First-principles data

As measured, MgSe (zincblende, F-43m) has a band gap of 4.0 eV. Within GW (G0W0@PBE), rock salt MgSe (Fm-3m) is found to have a theoretical band gap of 2.91 eV.
Within HSEsol, tetragonal TiSi2C3 (I-4m2) ((001) in-plane biaxial strain of +1%) is found to have a theoretical band gap of 1.65 eV.
Experiment gives SrO (Fm-3m) a band gap of 5.9 eV (rock-salt). Within HSE06@PBE, rock-salt SrO (Fm-3m) is found to have a theoretical band gap of 5.02 eV.
Experiment gives BP (F-43m) a band gap of 2.1 eV. Within HSE06, zinc-blende BP (F-43m) is found to have a theoretical band gap of 2.07 eV.
Within PW91+SOC, trigonal ScGaN2 (P3m1) (fixed ScInN2 cell) is found to have a theoretical band gap of 1.48 eV.
Within PBEsol, trigonal ScAl2N3 (P3m1) (+1% [0001] uniaxial strain) is found to have a theoretical band gap of 2.87 eV.
When SrTe (Fm-3m) is measured, the smallest direct gap is 3.6 eV (optical spectroscopy). Within GW (G0W0@PBE), rock salt SrTe (Fm-3m) is found to have a theoretical band gap of 2.69 eV.
Within PBEsol, orthorhombic HfZrV2N4 (Cmmm) (remark: not the ground state) is found to have a theoretical band gap of 0.00 eV.
Experimentally, YCuO2 (phase not stated) has an optical gap of 3.5 eV. Within HSE06, 2H-YCuO2 is found to have a theoretical band gap of 3.50 eV.
In experiments on Mg3As2 (cubic, Ia-3), the band gap is 2.6 eV. Within HSE06@PBE, monoclinic Mg3As2 (C2/m) is found to have a theoretical band gap of 1.48 eV.
When unstrained Mg3Sb2 (α, P-3m1) is measured, the band gap is 0.82 eV (298 K). trigonal Mg3Sb2 (P-3m1) ((0001) in-plane biaxial strain of -1.5%) was studied in LAK, where its theoretical band gap equals 0.62 eV.
antifluorite Li2Se (at 2 GPa) was studied in vdW-DF-cx, where its theoretical band gap equals 2.91 eV.
rhombohedral MgPbSe2 (R-3m) was studied in PBE, where its theoretical band gap equals 0.71 eV.
In the lab, CdS (P63mc) shows a band gap of 2.42 eV. Within r2SCAN+D3(BJ), wurtzite CdS (P6_3mc) is found to have a theoretical band gap of 1.65 eV.
Within r2SCAN, orthorhombic WMoIrCu (Pmm2) is found to have a theoretical band gap of 0.00 eV.
Measurements on CsF (Fm-3m) find a band gap of 10.0 eV. Within PBEsol, rock-salt CsF (Fm-3m) is found to have a theoretical band gap of 5.36 eV.
In the lab, unstrained BAs (cubic (zinc blende), F-43m) shows a band gap of 1.82 eV (single crystal, 300 K, UV-visible absorption). cubic BAs (F-43m) (+2.4% uniaxial strain along [001], other dimensions held) was studied in PBEsol, where its theoretical band gap equals 0.94 eV.
normal spinel MgIn2S4 was studied in HSE06@PBE, where its theoretical band gap equals 2.70 eV.
Experimentally, SnO2 (P42/mnm) has a band gap of 3.7 eV (rutile, 0 K). Within r2SCAN+D3(BJ), tetragonal rutile SnO2 is found to have a theoretical band gap of 1.70 eV.
trigonal Al2BAs3 (P3m1) (sheared by +2.4% between the [1-100] and [0001] axes) was studied in GW (G0W0@PBE), where its theoretical band gap equals 1.03 eV.
When LaPb3 (Pm-3m) is measured, the band gap is 0 eV (a metal, no gap). Within rSCAN, cubic LaPb3 (Pm-3m) is found to have a theoretical band gap of 0.00 eV.
trigonal InGaAlP3 (P3m1) (+0.8% [0001] uniaxial strain) was studied in GW (G0W0@PBE), where its theoretical band gap equals 1.83 eV.
cubic ZrCoP (F-43m) was studied in HSEsol, where its theoretical band gap equals 1.97 eV.
When Li3Sb (P63/mmc) is measured, the band gap is 1.0 eV (hexagonal, n-type photocathode). Within revPBE, hexagonal Li3Sb is found to have a theoretical band gap of 0.49 eV.
Within PBE0, tetragonal AlPSe4 (I-4) is found to have a theoretical band gap of 2.77 eV.
In experiments on LuPd3 (Pm-3m), the band gap is 0 eV (a metal, no gap). Within LDA, cubic LuPd3 (Pm-3m) is found to have a theoretical band gap of 0.00 eV.
rhombohedral GeSiC2 (R3m) ((0001) in-plane biaxial strain of +2%) was studied in GFN1-xTB (tight binding), where its theoretical band gap equals 0.89 eV.
tetra-auricupride (AuCu) was studied in r2SCAN, where its theoretical band gap equals 0.00 eV.
Within r2SCAN, orthorhombic Mo2IrCu (Pmm2) is found to have a theoretical band gap of 0.00 eV.
In the lab, SiC (6H, P63mc) shows a band gap of 2.86 eV (300 K). Within HSE06@PBE, hexagonal SiC (P-6m2) is found to have a theoretical band gap of 1.51 eV.
Within r2SCANh, MgZnTe2 (P3m1) is found to have a theoretical band gap of 2.42 eV.
LiScS2 (R-3m) (at 2 GPa) was studied in LDA, where its theoretical band gap equals 1.19 eV.